First-principles data

With r2SCAN, we obtain for YAuIn (P63/mmc) a volume of 22.9 Å3/atom. Experimentally, YAuIn (P-62m) has a volume of 22.24 Å³/atom (diffraction).

With r2SCAN+rVV10, we obtain for C₇H₁₄ClNS₂Sn (P1̄, triclinic) an average net Bader charge per N atom of -1.26 e, an average net Bader charge per H atom of 0.04 e, an average net Bader charge per Sn atom of 1.71 e, an average net Bader charge per C atom of 0.00 e, an average net Bader charge per S atom of -0.20 e and an average net Bader charge per Cl atom of -0.69 e.